{"compound": "Mn3MoGe2C2", "space_group": "P3m1, #156", "method": "r2SCAN meta-GGA", "near-Fermi-level density of states (DOS, window half-width ≈ 0.2 eV) [states/eV per atom]": 0.530, "spin polarisation in the vicinity of the Fermi level [%]": 8.66, "highest spin moment of any atom [Bohr magnetons]": 2.245}
{"compound": "Ta2Mo4C3N3", "space_group": "P3m1", "method": "DFT (PBEsol)", "remark": "doubtful", "phonon-limited in-plane resistivity ρ_ab at 300 K [μΩ·cm]": 21.33, "phonon-induced electrical resistivity in the c direction at 300 K [μΩ·cm]": 393.8, "λ_e-ph": 1.847, "electron mean free path at 300 K [nm]": 5.568}
{"compound": "Al2In2SbAs3", "space_group": "P-4m2, #115", "system": "-0.75% [001] uniaxial strain", "method": "DFT (PBEsol)", "softest optical mode frequency at q = 0 (negative if unstable) [cm⁻¹]": 34.46}
{"compound": "Al2Ga2B3As7", "space_group": "I-4m2, #119", "method": "r2SCAN meta-GGA", "cell parameter a [Å]": 3.707, "c lattice constant [Å]": 38.07, "ρ [g/cm^3]": 4.763, "avg. NN distance r_NN [Å]": 2.254}
{"compound": "MgBeAsH", "space_group": "P3m1", "method": "MACE-MPA-0 (machine-learned potential)", "formation energy [eV/atom]": -0.3}
{"compound": "Ir2Cd3", "space_group": "P-3m1", "system": "on the lattice of Ir2In3", "method": "HSE06 hybrid DFT", "calculated band-gap energy [eV]": 0.0}
{"compound": "Al3Ga2InSb6", "space_group": "P3m1, #156", "system": "4 GPa", "method": "r2SCAN meta-GGA", "remark": "without LO-TO splitting", "highest Γ-point phonon frequency [cm⁻¹]": 352}
{"compound": "Sn2AuInNi2", "space_group": "P-4m2, #115", "method": "SevenNet-l3i5 (machine-learned potential)", "softest optical mode frequency at q = 0 (negative if unstable) [cm⁻¹]": 55.81}
{"compound": "IrNbP", "space_group": "P-62m, #189", "method": "PET-MAD-S 1.6 (machine-learned potential)", "formation energy [eV/atom]": -0.9}
{"compound": "PtSnZrTe6", "space_group": "Cm, #8", "method": "vdW-DF-C09", "near-Fermi-level density of states (DOS, window half-width ≈ 0.2 eV) [states/eV per atom]": 0.304}
{"compound": "CuLaMg2P3", "space_group": "P63/mmc, #194", "method": "DFT (PBEsol)", "remark": "without LO-TO splitting", "highest Γ-point phonon frequency [cm⁻¹]": 380}
{"compound": "CaSrNBr", "space_group": "R-3m, #166", "method": "WC", "remark": "doubtful", "directionally averaged hole effective mass (harmonic mean) [mₑ]": 2.583}
{"compound": "SnNbS2Se2", "space_group": "P-3m1, #164", "system": "biaxially strained by +2.4% in the (0001) plane, cell otherwise fixed", "method": "r2SCAN+D3(BJ)", "softest optical mode frequency at q = 0 (negative if unstable) [cm⁻¹]": 26.37}
{"compound": "TiZr2C3", "space_group": "I4/mmm, #139", "method": "HISS", "calculated band-gap energy [eV]": 0.0}
{"compound": "SrIrFeB2", "space_group": "I-4m2", "method": "PBEsol+DMFT", "max. long-lived d moment (PM state) [Bohr magnetons]": 0.648, "highest instantaneous on-site magnetic moment of the d electrons [Bohr magnetons]": 1.781, "quasi-particle mass in units of the bare band mass": 1.578}
{"compound": "GaCu2Zn4", "space_group": "I4/mmm, #139", "system": "same cell size and shape as Au4Cu2Ga", "method": "DFT (PBEsol)", "near-Fermi-level density of states (DOS, window half-width ≈ 0.2 eV) [states/eV per atom]": 0.294}
{"compound": "SnAg2MgSe4", "space_group": "I-42m, #121", "system": "biaxially strained by +1% in the (100) plane, cell otherwise fixed", "method": "rMS-RPBEl", "calculated E_g^dir [eV]": 0.233}
{"compound": "HfSnSiGeO7", "space_group": "P1, #1", "method": "HSE03", "atomic volume [Å³/atom]": 13}
{"compound": "baddeleyite-type NbNO", "space_group": "P21/c, #14", "method": "r2SCAN+D3(BJ)-ATM", "atomic volume [Å³/atom]": 11, "experiment": "volume 10.65 Å³/atom (diffraction)"}
{"compound": "Mg2CaTe3", "space_group": "Immm, #71", "method": "DFT (PBEsol)", "softest optical mode frequency at q = 0 (negative if unstable) [cm⁻¹]": 61.14, "orientationally averaged electronic relative permittivity ε_r,∞": 8.220, "average lattice thermal conductivity at 300 K [W/(m K)]": 2.894, "mean phonon thermal conductivity κ_ph at 300 K, excluding phonon-isotope scattering [W/(m K)]": 2.919, "polarization-averaged long-wavelength refractive index": 2.867}
{"compound": "In4BiSb3", "space_group": "P-43m", "system": "+2.4% uniaxial strain along [001], other dimensions held", "method": "HSE06 hybrid DFT", "calculated band-gap energy [eV]": 0.0}
{"compound": "GaB2N2Sb", "space_group": "P3m1, #156", "method": "BEEF-vdW", "atomic volume [Å³/atom]": 14}
{"compound": "AlIrHfCa", "space_group": "F-43m, #216", "method": "PET-MAD-S 1.6 (machine-learned potential)", "longitudinal acoustic velocity (polycrystalline average) [km s⁻¹]": 4.226, "polycrystalline transverse sound velocity [km s⁻¹]": 2.219, "θ_D from elastic constants [K]": 282.7}
{"compound": "Al5Nb3", "space_group": "Pmmm, #47", "method": "MACE-MPA-0 (machine-learned potential)", "softest optical mode frequency at q = 0 (negative if unstable) [cm⁻¹]": 131.8}